r²SCAN+U gives K2Ni2(SeO3)3 (R3m, #160) a theoretical band gap Eg of 3.91 eV.
r²SCAN+rVV10 gives the niobium nickel telluride NbNi8Te2 (P-3, #147) a theoretical band gap Eg of 0.00 eV.
r2SCAN meta-GGA gives ordered Nb3In0.5Al0.5 (F4_132, #210) a theoretical band gap Eg of 0.00 eV.
r²SCAN+U predicts that Li2Lu2FeO5 (Cm) has a theoretical band gap Eg of 2.97 eV.
HSE06 hybrid DFT predicts that ordered Zr0.5Ti0.5O2 (C2/m, #12) has a theoretical band gap Eg of 4.80 eV. In the lab, Zr0.5Ti0.5O2 (alloy, Pbcn) shows a band gap of 3.65 eV (diffuse reflectance at room temperature).
HSE06 hybrid DFT predicts that Tl2InGaTe4 (I-42m) has a theoretical band gap Eg of 0.93 eV. In experiments on Tl2InGaTe4 (alloy, I4/mcm), the band gap is 0.88 eV (photocurrent spectrum).
r²SCAN+U gives the nickel tungsten oxide NiWO4 (P2_1/c, #14) a theoretical band gap Eg of 1.31 eV. Measurements on NiWO4 (P2/c) find an optical gap of 3.0 eV (from a Tauc plot that assumes an indirect gap, at room temperature, by optical absorption, on a platelet of compacted powder).
r2SCAN meta-GGA predicts that Lu3Co9In2 (Cmmm) has a theoretical band gap Eg of 0.00 eV.
r2SCAN meta-GGA predicts that the cesium magnesium molybdenum phosphide Cs4Mg2MoP4 (P-42m, #111) has a theoretical band gap Eg of 0.47 eV.
r2SCAN meta-GGA predicts that Mg3Au5 (Cmmm) has a theoretical band gap Eg of 0.00 eV.
r2SCAN meta-GGA gives Ba3LaBi3 intermetallic (R3c, #161) a theoretical band gap Eg of 0.87 eV.
r²SCAN+U+rVV10 predicts that MnIn2VI6 (P21/c) has a theoretical band gap Eg of 1.76 eV.
DFT (PBE) gives NdMg7 intermetallic (P4/mmm, #123) (remark: 4f levels left out) a theoretical band gap Eg of 0.00 eV.
HSE06 hybrid DFT gives Li2Y2CdTe5 (R3m) a theoretical band gap Eg of 1.41 eV.
r²SCANh predicts that LiLuMo2O8 (I-4m2) has a theoretical band gap Eg of 4.66 eV. In experiments on LiLuMo2O8 (scheelite-type, I41/a), the band gap is 3.58 eV.
HSE06 hybrid DFT predicts that Si2O(BO3)2 (C2, #5) has a theoretical band gap Eg of 7.78 eV.
r2SCAN meta-GGA predicts that LiSrGaAs2 (P3m1) has a theoretical band gap Eg of 0.00 eV.
r2SCAN meta-GGA predicts that Mg3BN3 (P4/mmm, #123) has a theoretical band gap Eg of 0.67 eV.
r2SCAN meta-GGA predicts that the lanthanum mercury nitride La3HgN (Imma, #74) has a theoretical band gap Eg of 0.00 eV.
HSE06 hybrid DFT predicts that LuSCl (P63mc) has a theoretical band gap Eg of 4.47 eV.
HSE06 hybrid DFT predicts that the potassium beryllium arsenide KBe4As3 (P4/mmm, #123) has a theoretical band gap Eg of 0.97 eV.
r²SCAN+rVV10 predicts that ArCaCl2 (R-3m, #166) has a theoretical band gap Eg of 6.26 eV.
HSE06 hybrid DFT predicts that Li6MgMoO6F2 (Immm, #71) has a theoretical band gap Eg of 3.73 eV.
HSE06 hybrid DFT predicts that the copper zinc aluminum telluride Cu2ZnAl2Te5 (C2, #5) has a theoretical band gap Eg of 2.11 eV.